rev-vdW-DF2 predicts that a neutral Pt vacancy in PtTe (R-3m) (28-atom cell) has an average outward displacement of the defect's nearest neighbors of -0.266 Å and a maximum host-atom displacement of 0.369 Å.
DFT (PBEsol) gives monoclinic InGaO3 (C2/m) a unit-cell edge length a of 12.99 Å, a b of 3.232 Å, a cell parameter along the c axis of 6.014 Å, a density of 6.249 g/cm^3, a mean nearest-neighbour distance of 1.902 Å and a conventional unit-cell parameter β of 101.8 °.
DFT (PBE) gives HZn2AsO5 (P-1) an average volume per atom of 11.8 Å3/atom. When it is measured, the volume is 11.64 Å³/atom (diffraction).
DFT (PBE) gives ordered GaSb0.25P0.75 (P-43m, cubic) a density of 4.464 g/cm^3, a mean nearest-neighbour distance of 2.443 Å, a unit-cell edge length a of 5.684 Å, an average bond length from P to its 4 closest atoms of 2.423 Å and an average bond length from Sb to its 4 closest atoms of 2.583 Å.
DFT (PBEsol) gives Au (gold) a bulk elastic modulus of 176 GPa. Measurements on it find a bulk modulus of 171 GPa (fcc, 298 K, from elastic constants).
DFT (PBE) predicts that Na5InSe2S2 (P21, monoclinic) has a hole effective mass (harmonic mean over directions) of 0.590 m₀.
DFT (PBE) gives the (11-20) surface of NiAs2O6 (P-31m, trigonal) (slab thickness = 4.9 Å) an IP of 7.12 eV.
DFT (PBE) predicts that the (100) surface of α-diplatinum silicide (slab thickness = 5.9 Å) has a work function of 5.08 eV. As measured, Pt2Si (I4/mmm) has a work function of 5.6 eV (approximate mid-value of reported values).
optB88-vdW gives a neutral Vac(Ga) center (site 5 of 5) in InGa5Te6 (Cm, monoclinic) (pure-element reservoirs, 36-atom supercell) (remark: doubtful: it includes the strain energy of another functional's geometry) a ΔEf of 1.85 eV.
DFT (PBEsol) predicts that the (010) surface of Ta2O5 (ditantalum pentoxide) (Pmmn, orthorhombic) (slab thickness = 19.7 Å) has an electron affinity of 4.64 eV. When Ta2O5 (phase not stated) is measured, the electron affinity is 3.3 eV.
PET-MAD-S 1.6 (machine-learned potential) gives the (11-20) surface of ZnInAlS4 (R3m, rhombohedral) (slab thickness = 4.0 Å) a γ_surf of 0.35 J/m^2.
vdW-DF-cx predicts that a neutral Vac(Au) center in MnAu2 (I4/mmm, tetragonal) (manganese-rich, 27 atoms/cell) (remark: doubtful: it includes the strain energy of another functional's geometry) has a ΔEf of 2.05 eV.
DFT (PBEsol) gives the (110) surface of cubic indium mononitride (slab thickness = 10.6 Å) a mean nearest-neighbour distance of 2.115 Å, a height difference between the highest and lowest nuclei in the film of 8.902 Å and a minimum interatomic distance of 2.054 Å.
DFT (PBE) predicts that a (110)-cut slab of AlCu (around 8 Å in thickness) (remark: doubtful) has an electronic DOS in a window of about ±0.2 eV centered on the Fermi energy of 0.411 states/eV per atom.
DFT (PBE) predicts that a N(O) center (4-fold site) in InAlO3 (R32, rhombohedral) (4.17% N doping) has a unit-cell edge length a of 5.255 Å, a cell parameter along the c axis of 13.77 Å, a ⟨d⟩ from the doped site to its 4 NNs of 2.072 Å and a relative change in volume per atom of 0.497 %.
HSE03 predicts that the (100) surface of Li3AgCl3Br (I4mm, tetragonal) (slab thickness = 12.9 Å) has a calculated band gap of 3.83 eV.
PBE+D3(BJ) predicts that InP (P4/nmm) has a Fermi velocity averaged over the Fermi surface of 3.803 10⁵ m/s.
DFT-LDA gives RuOCl2 (Immm) a Fermi velocity averaged over the Fermi surface of 7.035 10⁵ m/s.
DFT (PBEsol) gives the (001) surface of Fe (elemental iron) (Fm-3m, cubic) (slab thickness = 8.5 Å) (remark: doubtful) a work function of 5.01 eV. Measurements on Fe (bcc, Im-3m) find a work function of 4.68 eV (single crystal, (001) face).
MACE-MPA-0 (machine-learned potential) predicts that Mg4Sn3SiN8 (P3m1) has a C44 of 59.08 GPa, a max. Γ phonon freq. (computed cell) of 876.2 cm^-1, an excess enthalpy over a mechanical mixture of P3m1 MgSiN2 and P3m1 MgSnN2 of -22.07 meV/atom, a Voigt-Reuss-Hill Poisson ratio ν_VRH of 0.301, a polycrystalline longitudinal sound velocity of 6.680 km/s and a transverse acoustic velocity vT in polycrystalline form of 3.565 km/s.
HSE06@PBE gives a neutral O vacancy (site 3 of 4) in SnGe3O8 (P2) (24-atom cell) a calculated largest gap near EF of 2.381 eV and a calculated HOMO-LUMO gap of 2.381 eV.
DFT (PBEsol) gives the (100) surface of manganese aluminium boride MAB phase (slab thickness = 4.3 Å) a magnetic moment of 0.79 μB/atom.
BLYP gives SrCaHgSn (I-4m2, tetragonal) an average volume per atom of 32.5 Å3/atom.
MACE-MPA-0 (machine-learned potential) gives Ba2WTeO8 (I-4, tetragonal) a transverse acoustic velocity vT in polycrystalline form of 2.095 km/s and an elastic Debye temperature θD of 267.6 K.
DFT-LDA gives a neutral O(i) center in SrPbTi2O6 (Pmm2, orthorhombic) (40-atom simulation cell) a calculated largest gap near EF of 1.815 eV and a calculated HOMO-LUMO gap of 1.815 eV. Measurements on Pb0.5Sr0.5TiO3 (alloy) find an optical gap of 3.55 eV (film).
MACE-MPA-0 (machine-learned potential) predicts that the (100) surface of CsAuO (Cmcm, orthorhombic) (slab thickness = 5.8 Å) has a γ_surf of 0.18 J/m^2.
rev-vdW-DF2 gives BaAgO2 (Cmcm, orthorhombic) an electronic DOS in a window of about ±0.2 eV centered on the Fermi energy of 0.167 states/eV per atom.
PET-MAD-S 1.6 (machine-learned potential) gives TiTaNbC3 (P3m1, trigonal) (remark: without LO-TO splitting) a highest phonon wavenumber at q = 0 (without LO–TO splitting) of 604 cm^-1.
DFT (PBE) predicts that ordered HgS0.5Se0.5 (P3m1, trigonal) has a unit-cell edge length a of 4.335 Å and a cell parameter along the c axis of 7.102 Å.
PW91 predicts that the (001) surface of cristobalite-type germanium(IV) oxide (P41212, tetragonal) (slab thickness = 7.3 Å) has an IP of 8.13 eV.
PBE+D3(BJ) predicts that a 2D form of BiSbSe3 (R3m, rhombohedral) (1 ML) has a calculated minimum direct energy gap of 1.092 eV.
PBE0@PBE predicts that a 2D form of ordered Al0.25In0.75Se (P1, triclinic) (1 ML) (remark: doubtful) has an electron affinity of 3.12 eV.